Simulation summary

tetragonal In2Ba (P4/nmm), -1.5% uniaxial deformation along [110]; r²SCAN (remark: doubtful); lowest q = 0 optical phonon frequency ν_opt (minus sign if imaginary): 50.68 1/cm
ScGa2Al3N6 (Cm); MACE-MPA-0 (machine-learned potential); lowest q = 0 optical phonon frequency ν_opt (minus sign if imaginary): 166.7 1/cm
antifluorite dipotassium monoxide; LDA; lowest q = 0 optical phonon frequency ν_opt (minus sign if imaginary): 157.2 1/cm; mean high-frequency relative permittivity: 3.222; n_avg (long-wavelength limit, mean over directions): 1.795; extraordinary minus ordinary refractive index: 0.000
Si5Ge3 (P-43m), at 2 GPa; Tersoff (force field); lowest q = 0 optical phonon frequency ν_opt (minus sign if imaginary): 178.8 1/cm
β-molybdenum digermanide, +1% equibiaxial strain in (001), other strain components zero; GGA-PBEsol; lowest q = 0 optical phonon frequency ν_opt (minus sign if imaginary): 184.7 1/cm
trigonal Hg3S2Te (P3m1); r²SCAN; lowest q = 0 optical phonon frequency ν_opt (minus sign if imaginary): 14.06 1/cm
orthorhombic InSc2N3 (Immm); r²SCAN; lowest q = 0 optical phonon frequency ν_opt (minus sign if imaginary): 141.1 1/cm; mean high-frequency relative permittivity: 8.393; n_avg (long-wavelength limit, mean over directions): 2.897
wurtzite InN (P63mc); GGA-PBEsol; lowest q = 0 optical phonon frequency ν_opt (minus sign if imaginary): 83.76 1/cm
ordered Mo0.5W0.5Te2, ultrathin sheet, -0.75% in-plane biaxial strain; Stillinger-Weber (force field); lowest q = 0 optical phonon frequency ν_opt (minus sign if imaginary): 87.99 1/cm
2H-copper aluminum dioxide (P6_3/mmc); GGA-PBEsol; lowest q = 0 optical phonon frequency ν_opt (minus sign if imaginary): 72.55 1/cm; mean high-frequency relative permittivity: 5.652; n_avg (long-wavelength limit, mean over directions): 2.377; extraordinary minus ordinary refractive index: -0.348 [measured: CuAlO2 (R-3m): electronic permittivity = 5.1 (single crystal, in the basal plane, fit to refractive-index dispersion from interference fringes)]
half-Heusler NiHfSi; GGA-PBEsol; lowest q = 0 optical phonon frequency ν_opt (minus sign if imaginary): 247.4 1/cm
CoPtCuNi (P4mm); PET-OMat-S (machine-learned potential); lowest q = 0 optical phonon frequency ν_opt (minus sign if imaginary): 111.4 1/cm
TiHfCN (P3m1); PET-OMat-S (machine-learned potential); lowest q = 0 optical phonon frequency ν_opt (minus sign if imaginary): 129.5 1/cm
rhombohedral PbHgSeTe (R3m); PET-MAD-S 1.6 (machine-learned potential); lowest q = 0 optical phonon frequency ν_opt (minus sign if imaginary): 16.18 1/cm
orthorhombic IrZrSi2 (Pmn2_1); PET-OMat-S (machine-learned potential); lowest q = 0 optical phonon frequency ν_opt (minus sign if imaginary): 67.37 1/cm
rhombohedral ordered Hg0.4Zn0.6S0.8Se0.2 (R3m); PET-OMAD-S (machine-learned potential); lowest q = 0 optical phonon frequency ν_opt (minus sign if imaginary): 24.16 1/cm
rhombohedral HgSbS2 (R-3m); PET-OMat-S (machine-learned potential); lowest q = 0 optical phonon frequency ν_opt (minus sign if imaginary): 47.93 1/cm
trigonal SnMn2CdO6 (P-3m1); PET-OMat-S (machine-learned potential); lowest q = 0 optical phonon frequency ν_opt (minus sign if imaginary): 67.15 1/cm
In2AsSb (P-4m2); LDA; lowest q = 0 optical phonon frequency ν_opt (minus sign if imaginary): 34.72 1/cm
tetragonal ZnCaO2 (P-4m2), +1.5% equibiaxial strain in (001), other strain components zero; rigid-ion Morse (force field) (remark: doubtful: it relaxed to a cell whose proportions differ from the given one's by over 8%); lowest q = 0 optical phonon frequency ν_opt (minus sign if imaginary): 159.3 1/cm
cubic PtMoTi2 (Fm-3m); EAM (force field); lowest q = 0 optical phonon frequency ν_opt (minus sign if imaginary): 154.4 1/cm
θ-Al2O3 (C2/m), +3% biaxial strain in the (001) plane; GGA-PBEsol; lowest q = 0 optical phonon frequency ν_opt (minus sign if imaginary): 185.7 1/cm
hexagonal diamond elemental silicon (P6_3/mmc); CHGNet 0.3.0 (machine-learned potential); lowest q = 0 optical phonon frequency ν_opt (minus sign if imaginary): 148.2 1/cm
hexagonal gallium mononitride, +3% biaxial strain parallel to (11-20); Stillinger-Weber (force field); lowest q = 0 optical phonon frequency ν_opt (minus sign if imaginary): 169.1 1/cm
MgCo6Sn6 (P6/mmm); MACE-MPA-0 (machine-learned potential); lowest q = 0 optical phonon frequency ν_opt (minus sign if imaginary): -35.17 1/cm
cubic CdCl2 (cadmium dichloride) (Fm-3m); PBE+D3(BJ); lowest q = 0 optical phonon frequency ν_opt (minus sign if imaginary): 94.10 1/cm; mean high-frequency relative permittivity: 4.338; n_avg (long-wavelength limit, mean over directions): 2.083; extraordinary minus ordinary refractive index: 0.000 [measured: CdCl2 (R-3m): refractive index = 1.714 (at 589 nm, least principal value)]
trigonal ordered W0.5Mo0.5S2 (P-3m1); PBE+D3(BJ); lowest q = 0 optical phonon frequency ν_opt (minus sign if imaginary): 22.07 1/cm; mean high-frequency relative permittivity: 12.20; n_avg (long-wavelength limit, mean over directions): 3.493
tetragonal GaAlCdTe4 (I-4); SevenNet-l3i5 (machine-learned potential); lowest q = 0 optical phonon frequency ν_opt (minus sign if imaginary): 48.00 1/cm
tetragonal ordered Cd0.25Zn0.75Se0.25Te0.75 (P4/mmm); PET-OMat-S (machine-learned potential); lowest q = 0 optical phonon frequency ν_opt (minus sign if imaginary): -102.5 1/cm
cubic Cu2AgSb (F-43m), pressure: 4 GPa; GGA-PBEsol; lowest q = 0 optical phonon frequency ν_opt (minus sign if imaginary): 78.67 1/cm
TiNbSi2 (Pmmm); PET-MAD-S 1.6 (machine-learned potential); lowest q = 0 optical phonon frequency ν_opt (minus sign if imaginary): -113.3 1/cm
cubic TlAgLu2 (Fm-3m), pressure: 3 GPa; PET-MAD-S 1.6 (machine-learned potential); lowest q = 0 optical phonon frequency ν_opt (minus sign if imaginary): 78.89 1/cm